* half-Heusler NbIrGe [F4̄3m]: optB88-vdW volume 18.4 Å³/atom; vs experiment: NbIrGe (Pnma): volume 15.52 Å³/atom (diffraction)
* CaMgRh₂C₂ [Fmmm], in the CaMgRh₂N₂ lattice: r2SCAN density of states within about 0.4 eV of the Fermi level 0.375 states/eV per atom
* ScCuS₂ [P3m1]: LDA calculated smallest direct gap 1.434 eV; vs experiment: smallest direct gap 2.3 eV (optical absorption)
* La₂FeAlO₆ [I4/m]: HLE17 (remark: not the ground state) net moment 0.10 μB/atom